Simulation summary

Li3SmBi2 [P-3m1] was studied in r²SCAN, where its CIELAB lightness L* equals 70, its CIELAB red-green coordinate a* equals 5, its CIELAB b* equals -2 and its chroma C* equals 6.
RbNa<sub>2</sub>ScI<sub>6</sub> [No. 146] was studied in r²SCAN+rVV10, where its principal component of the electric field gradient at the rubidium site equals 1.04 ×10²¹ V/m², its Rb-site field-gradient asymmetry parameter equals 0.00, its magnitude of e²qQ/h at the Rb site equals 3.36 MHz, its highest zero-field quadrupole resonance frequency of the Rb nuclei equals 1.68 MHz, its principal component of the electric field gradient at the scandium site equals -0.21 ×10²¹ V/m² and its Sc-site field-gradient asymmetry parameter equals 0.00.
MnNb<sub>4</sub>S<sub>8</sub> [No. 194] was studied in r²SCAN, where its saturation magnetic polarisation J<sub>s</sub> equals 0.18 T and its degree of spin polarisation at the Fermi energy equals 31 %. As measured, it has a saturation moment per atom of 0.3231 μB (2H-NbS2 intercalate with 2a x 2a Mn superstructure, single crystal, 2 K, SQUID-VSM magnetometry).
GdI3 [C2/m] was studied in r²SCAN+rVV10, where its formation energy per atom equals -1.59 eV/atom. As measured, GdI3 (β) has a formation enthalpy of -147.6 kcal/mol, or -1.6 eV/atom (298 K).